DFT results

We ran DFT (PBEsol) on CsRbPdC2 (P3m1) and found that its bulk modulus B0 is 34 GPa.
When CoNi3Si8 (Pm-3m) is calculated with DFT (PBEsol) (remark: doubtful), the near-Fermi-level density of states (DOS, window half-width ≈ 0.4 eV) is 0.170 states/eV per atom and the ΔH_mix relative to CoSi2 (Fm-3m) and NiSi2 (Fm-3m) is -34.00 meV per atom.
When AlB2-type ScB2 is calculated with PET-OMAD-S (machine-learned potential), the GH is 181.2 GPa, the Young's modulus (Voigt–Reuss–Hill average) is 405.8 GPa, the single-crystal elastic constant C11 is 472.1 GPa, the single-crystal elastic constant C12 is 53.68 GPa, the single-crystal elastic constant C13 is 60.23 GPa and the single-crystal elastic constant C33 is 328.7 GPa. Experiment gives it a Young's modulus of 480 GPa (experiment quoted from Levchenko et al.).
When NaLuS2 (C2/m) is calculated with DFT (PBEsol), the GH is 34.58 GPa, the Young's modulus (Voigt–Reuss–Hill average) is 84.81 GPa, the maximum phonon frequency at Γ (simulation cell) is 283.4 cm⁻¹, the Hill-averaged Poisson ratio is 0.226, the polycrystalline longitudinal elastic wave velocity vl is 4.360 km/s and the transverse sound velocity vt of the polycrystalline aggregate is 2.594 km/s.
When hcp Mg is calculated with DFT (PBEsol), the a-axis length is 3.177 Å, the cell length c is 5.155 Å, the mass density is 1.792 g cm⁻³ and the mean NN distance is 3.163 Å. In the lab, it shows a = 3.2, c = 5.2 Å and a density of 1.74 g/cm³ (cast).
When CaB6 (Pm-3m) is calculated with PET-OMAD-S (machine-learned potential), the polycrystalline longitudinal elastic wave velocity vl is 9.842 km/s, the transverse sound velocity vt of the polycrystalline aggregate is 5.447 km/s and the Debye temperature derived from elastic moduli is 837.2 K. Experimentally, it has a Debye temperature of 700 K (diffraction, x-ray).
We ran PBE+D3 on NaCl-type LaP (-1.5% uniaxial strain along [001]) and found that its V/N is 26.8 Å3/atom. Measurements on unstrained LaP (Fm-3m) find a volume of 27.18 Å³/atom (diffraction).
We ran DFT (PBEsol) on Ag3OI (Pm-3m) and found that its bulk modulus B0 is 79 GPa.
We ran DFT (PBEsol) on rocksalt CsCl and found that its computed lowest direct band-gap energy E_dir is 4.927 eV. When CsCl (CsCl type, Pm-3m) is measured, the band gap is 8.3 eV (mostly low-temperature values).
We ran DFT (PBEsol) on LaAl6 (Pm-3m) (remark: doubtful: the cell is unstable against strain in DFT) and found that its single-crystal elastic constant C11 is 92.22 GPa, its single-crystal elastic constant C12 is 12.85 GPa and its single-crystal elastic constant C44 is -20.83 GPa.
We ran PET-OMAD-S (machine-learned potential) on cubic Mg2Si (-1% biaxial strain in the (110) plane) and found that its V/N is 20.7 Å3/atom. As measured, unstrained Mg2Si (Fm-3m) has a volume of 21.34 Å³/atom (diffraction).
We ran DFT (PBEsol) on AlH3 (R-3c) (at 3 GPa) and found that its dilatation ΔV/V is -6.726 %.